{"formula": "orthorhombic Ba3Ti2SnO9 (barium titanium tin oxide)", "sg": "Amm2, No. 38", "xc": "rigid-ion Morse (force field)", "remark": "doubtful", "modulus of rigidity (Hill average) [GPa]": 89.34, "polycrystalline Young's modulus (Hill) [GPa]": 225.9, "VRH Poisson's ratio": 0.264, "polycrystalline longitudinal sound velocity [km s⁻¹]": 6.573, "S-wave velocity of the polycrystalline material [km s⁻¹]": 3.721, "ΘD (elastic) [K]": 521.0}
{"formula": "ScSbSeSTe", "case": "two-dimensional (2D) nanosheet", "xc": "DFT-PBE", "remark": "doubtful", "CBM effective mass [m0]": 0.38}
{"formula": "half-Heusler MgCuSb", "sg": "F-43m", "case": "+0.75% biaxial strain in the (001) plane", "xc": "AM05", "V/N [Å³/atom]": 20.1, "experiment": "unstrained MgCuSb (F-43m): volume = 19.55 Å³/atom (diffraction)"}
{"formula": "rhombohedral lithium antimonate", "sg": "R-3, No. 148", "xc": "SCAN", "V/N [Å³/atom]": 11.2, "experiment": "LiSbO3 (Pnna): volume = 10.78 Å³/atom (diffraction)"}
{"formula": "Sb2Te3", "case": "sheet, +0.5% biaxial strain in its plane", "xc": "PBE+D3(BJ)", "EA [eV]": 4.21}
{"formula": "W2MoO9", "sg": "Cmmm", "xc": "DFT-PBE", "calculated energy band gap [eV]": 0.27}
{"formula": "monoclinic RbGeBrI2", "sg": "Cm, No. 8", "xc": "LDA (VWN)", "calculated energy band gap [eV]": 0.76}
{"formula": "stannite CZTSe", "case": "+2.4% equibiaxial strain in (001)", "xc": "DFT-r2SCAN", "strain component in the direction normal to (001) [%]": -2.995}